First-principles data

zirconium indium nitride (Zr₆In₂N) (Fm3̄m, cubic) was studied in optPBE-vdW (remark: doubtful: it includes the strain energy of another functional's geometry), where its formation energy equals -0.57 eV/atom.
intermetallic Ta₃Nb₄Mn(110) (P4/mmm, tetragonal) (4.5 Å slab) was studied in hybrid DFT (HSE06) (remark: doubtful: the cells may be in different spin or electronic states, so their differences needn't come from the stated change), where its work function equals 4.52 eV.
palladium platinum zinc oxide (Pd₂PtZn₂O₈) (C2/m, monoclinic) was studied in DFT (r2SCAN), where its mean distance from Pd to its 6 nearest neighbours equals 2.005 Å and its mean distance from Pt to its 6 nearest neighbours equals 2.026 Å.
A neutral lutetium self-interstitial in lanthanum yttrium lutetium oxide (La₂YLuO₆) (R3, rhombohedral) (30-atom host supercell, chemical potentials taken from the elemental phases) was studied in r2SCAN+D3(BJ)-ATM (remark: doubtful: the cell, or its vacuum, may be too small for this result), where its formation energy equals 3.39 eV.
Within hybrid DFT (HSE06), the (010) surface plane of calcium manganese oxide (Ca₂MnO₄) (Pbam, orthorhombic) (13.9 Å slab) is found to have a computed band gap of 2.88 eV.
Within DFT (r2SCAN), a neutral P-on-Pd antisite (11-fold site) in ScPd7P2 (I4/mmm) (30-atom cell) is found to have a mean outward shift of the defect site's first shell of neighbours of 0.010 Å and a largest shift of a host atom of 0.135 Å.
A freestanding sheet of ordered In₀.₅Ga₀.₅S₀.₅Se₀.₅ was studied in hybrid DFT (HSE06), where its computed widest gap near the Fermi level equals 2.327 eV and its computed gap between filled and empty levels equals 2.327 eV.
K2NiF6 (Fm-3m) was studied in MACE-MPA-0 (machine-learned potential), where its volume equals 16.4 Å³/atom.
Palladium-site silver in intermetallic Sc₄Ru₃Pd (P4/mmm, tetragonal) (sublattice concentration 1/4) was studied in DFT (r2SCAN), where its lattice constant a equals 4.546 Å, its lattice constant c equals 6.450 Å, its mean distance from the doped site to its 8 nearest neighbours equals 2.847 Å and its change in volume per atom equals 0.651 %.
The (010) surface of LiCNS (Pnma) (7.3 Å film) was studied in hybrid DFT (HSE06) (remark: doubtful: the cells may differ in a second way, such as a distortion that only some of them made, so their differences needn't come from the stated change), where its electron affinity equals 1.63 eV.
Within DFT (r2SCAN), ordered Ge₁.₅Si₁.₅C (Pm, monoclinic) is found to have a formation energy of 0.51 eV/atom.
Within DFT (PBEsol), intermetallic Ti₇Ni₆(101̄1) (R3̄m, rhombohedral) (8.2 Å slab) is found to have a density of states within about 0.2 eV of the Fermi level of 1.450 states/eV per atom.
ordered In₀.₈Al₀.₂P₀.₆Sb₀.₂As₀.₂ (Cm, monoclinic) was studied in hybrid DFT (HSE06), where its computed band gap equals 0.82 eV.
Sr3PdSn3Bi2 (P-62m) was studied in BEEF-vdW, where its density of states within about 0.2 eV of the Fermi level equals 0.495 states/eV per atom.
Within DFT (PBEsol), gadolinium-site scandium in gadolinium lanthanum oxide (GdLa₃O) (Cmmm, orthorhombic) (sublattice concentration 1/6) is found to have a density of states within about 0.4 eV of the Fermi level of 1.184 states/eV per atom, a spin polarisation near the Fermi level of -3.81 %, a net spin moment of the cell of 7.253 μB and a largest spin moment on one atom of 7.398 μB.
Within DFT (r2SCAN), a neutral vacant sulfur site in BaFeS₂O₈ (P3̄, trigonal) (supercell size: 36 atoms) (remark: doubtful) is found to have a computed widest gap near the Fermi level of 0.755 eV and a computed gap between filled and empty levels of 0.273 eV.
Within DFT (LDA), silver-site magnesium in Ag₂GeSTe₂ (Cm, monoclinic) (sublattice concentration 1/12) (remark: doubtful: it includes the strain energy of another functional's geometry) is found to have a substitution energy of -1.53 eV.
Within DFT (r2SCAN), Hf₂AlN MAX phase is found to have a lattice constant a of 3.181 Å and a lattice constant c of 14.28 Å.
Within TM, the (101) surface plane of barium scandium silicide (BaScSi) (P4/nmm, tetragonal) (8.0 Å slab) (remark: doubtful: it includes the strain energy of another functional's geometry) is found to have a surface energy of 1.02 J/m2.
Within hybrid DFT (HSE06), cesium silver arsenide (Cs₂AgAs) (Cmcm, orthorhombic) is found to have a formation energy of -0.42 eV/atom.
Within DFT (PBEsol), hafnium platinum silicide (HfPtSi) (P2₁/m, monoclinic) is found to have an elastic Debye temperature of 366.6 K.
Neutral gallium on the indium site in ordered In₀.₂₅Ga₀.₇₅P₀.₇₅Sb₀.₂₅ (Pm, monoclinic) (32-atom host supercell, chemical potentials taken from the elemental phases) was studied in DFT (LDA) (remark: doubtful: it includes the strain energy of another functional's geometry), where its formation energy equals -0.26 eV.
Within DFT (PBEsol), Se substituting for O in Sc6Al2O (Fm-3m) (1 in 4) is found to have a substitution energy of 5.01 eV.
Within hybrid DFT (HSE06), In substituting for Sn in MgGa2SnN4 (I-42m) (1 in 4) (remark: doubtful: it includes the strain energy of another functional's geometry) is found to have a substitution energy of 2.10 eV.
Tellurium-site sulfur in francium potassium silver telluride (FrKAg₂Te₂) (P3̄m1, trigonal) (sublattice concentration 1/8) was studied in SCAN (remark: doubtful: it includes the strain energy of another functional's geometry), where its substitution energy equals 0.06 eV.
Within hybrid DFT (HSE06), the (100) surface of Sr2ScO3F (P4/nmm) (8.0 Å film) is found to have a computed band gap of 4.37 eV. In experiments on bulk Sr2ScO3F (K2MgF4-type layered perovskite, I4/mmm), the band gap is 5.38 eV (powder, diffuse reflectance spectroscopy).
Within mBEEF, cesium copper selenide (CsCuSe) (Cmcm, orthorhombic) (remark: doubtful) is found to have a hole mass (harmonic mean over directions) of 0.708 m_e.
Co substituting for Ru (14-fold site) in Ru3AuAl4 (Pmmm) (1 in 12) was studied in DFT (r2SCAN), where its density of states within about 0.4 eV of the Fermi level equals 0.208 states/eV per atom.
Within hybrid DFT (HSE06), magnesium-site silver (site 4 of 7) in intermetallic Mg₁₄YSn (Amm2, orthorhombic) (sublattice concentration 1/42) is found to have a density of states within about 0.4 eV of the Fermi level of 0.392 states/eV per atom.
Tantalum-site hafnium in intermetallic Ti₃TaIn₂ (P4/mmm, tetragonal) (sublattice concentration 1/4) was studied in r2SCAN+SOC (remark: doubtful: it includes the strain energy of another functional's geometry), where its substitution energy equals 0.44 eV.
Aluminum-site germanium (next to 8 Ni) in intermetallic Ni₃CuAl₄ (Pmmm, orthorhombic) (sublattice concentration 1/16) was studied in SevenNet-l3i5 (machine-learned potential), where its substitution energy equals 1.22 eV.
Within DFT (PBEsol), a neutral S vacancy (site 4 of 8) in Mg2CdZnS4 (P3m1) (48-atom cell) is found to have a computed widest gap near the Fermi level of 1.466 eV and a computed gap between filled and empty levels of 1.466 eV.